formula	symmetry	system	functional	remark	result	measured
Al₂GaIn₂P₅	#160	-	SCAN	-	theoretical lowest direct bandgap 1.439 eV	-
InTiN₂	#123	-	DFT-LDA	-	compression modulus 233 GPa	-
monoclinic CoGe	-	-	r²SCAN	-	volume 13 A^3/atom	-
Pb₃Mg₂S₄Se	#44	+1% isotropic strain within the (001) plane	GGA-PBEsol	-	electron effective mass m* 0.25 m_0	-
Cr₂Hg₂OF₆	#141	-	r²SCAN	-	net magnetization 0.0 μ_B/atom	-
AlRu₂W	#123	-	SevenNet-l3i5 (machine-learned potential)	doubtful: it relaxed to a cell whose proportions differ from the given one's by over 8%	Hill shear modulus 46.40 GPa; aggregate Young's modulus Y (VRH) 128.8 GPa; elastic constant C11 211.2 GPa; elastic constant C12 183.0 GPa; elastic constant C13 172.4 GPa; elastic constant C33 256.6 GPa	-
ScInO3	Pm-3m	-	MACE-MPA-0 (machine-learned potential)	-	enthalpy of formation -2.0 eV atom⁻¹	-
ZnMgSe₂	#160	-	PET-OMAD-S+D3(BJ) (machine-learned potential)	-	elastic constant C44 14.67 GPa	-
rock-salt TlCl	-	-	GGA-PBEsol	-	mass density 6.281 g/cc; nearest-neighbor distance averaged over all atoms 3.165 Å; unit-cell edge length a 6.330 Å; shortest Tl nearest-neighbor distance 3.165 Å	density 6.37 g/cm³ (NaCl structure); TlCl (Fm-3m): a = 6.3 Å (film)
Li₂GeO₃	#36	+1% isotropic strain within the (010) plane	r²SCAN	-	strain energy per atom 0.992 meV atom⁻¹; average in-plane normal stress (+ tensile, − compressive) 1.492 GPa	-
Ge₂SiC	#25	uniaxially strained by -2% along [010]	GGA-PBE	-	lowest optical-branch frequency at the BZ center (negative for an imaginary mode) 128.9 cm-1	-
Cu2ScAlO4	P-3m1	-	GGA-PBE	-	volume 12 A^3/atom	-
MoW₂O₉	#65	+1.5% shear, axes [001] and [010]	HSE06@PBE	-	theoretical lowest direct bandgap 2.604 eV	-
Zn₂SSe	#160	under an applied pressure of 3 GPa	GGA-PBEsol	-	volume change -3.743 %	-
SnTiBiLiO₆	#146	-	r²SCAN	-	volume 12 A^3/atom	-
GaSc₄N₅	#166	-	DFT-LDA	doubtful: it includes the strain energy of another functional's geometry	enthalpy of formation -2.0 eV atom⁻¹	-
WS₂	#194	under uniaxial strain of +4.5% in the [1-100] direction, other dimensions fixed	GFN1-xTB (tight binding)	-	strain energy per atom 19.80 meV atom⁻¹; uniaxial stress (tension positive) 7.831 GPa	-
AlGaLu₂O₆	#8	-	WC	-	theoretical lowest direct bandgap 3.171 eV	-
HfAl₂BaO₆	#44	-	SCAN	doubtful: it includes the strain energy of another functional's geometry	enthalpy of formation -3.3 eV atom⁻¹	-
NbTa₂N₃	#189	-	PET-OMAD-S (machine-learned potential)	without LO-TO splitting	maximum zone-center phonon frequency (no LO-TO splitting) 719 cm-1	-
NiCo₂RuSi₈	#8	under an applied pressure of 12 GPa	r²SCAN	-	electronic DOS in a window of about ±0.4 eV centered on the Fermi energy 0.301 states/eV per atom	-
SnGeSi₆O₁₆	#5	+2% equibiaxial strain in (010), other strain components zero	GGA-PBEsol	-	theoretical energy gap 3.9 eV	-
1T-CrS₂	-	under uniaxial strain of +2.4% in the [1-100] direction, other dimensions fixed	rev-vdW-DF2	-	net magnetization 0.7 μ_B/atom	-
Ta2CSi	R-3m	-	PET-MAD-S 1.6 (machine-learned potential)	-	volume 14 A^3/atom	-
ZnAg	#187	-	WC	-	theoretical energy gap 0.0 eV	ZnAg (phase not stated): band gap 0 eV (metallic, no gap)
Nb₂TaCN₂	#44	-1% isotropic strain within the (010) plane	GGA-PBE	-	longest N–neighbour distance in the first coordination sphere 2.296 Å; (010) out-of-plane strain 0.453 %	-
Ga₃As₂Sb	#156	-	r²SCAN	-	volume 25 A^3/atom	-
InSc₅N₆	#12	-	GGA-PBE	-	electron effective mass m* 0.42 m_0	-
Bi₂MnP₂I₂	#166	-1.5% isotropic strain within the (0001) plane	DFT-LDA	-	theoretical energy gap 0.0 eV	-
Mo4GaSe8	F-43m	+1.6% biaxial strain in the (001) plane	GGA-PBEsol	doubtful: the smearing may have much effect on the result	spin polarization near EF -20.62 %; maximum site-projected spin moment 0.169 μ_B	-
GeSi₃O₈	#65	+1.6% isotropic strain within the (001) plane	GGA-PBE	-	electron effective mass m* 0.41 m_0	-
Al₄Ga₄N₇P	#8	-1.2% isotropic strain within the (010) plane	SCAN	-	theoretical lowest direct bandgap 0.482 eV	-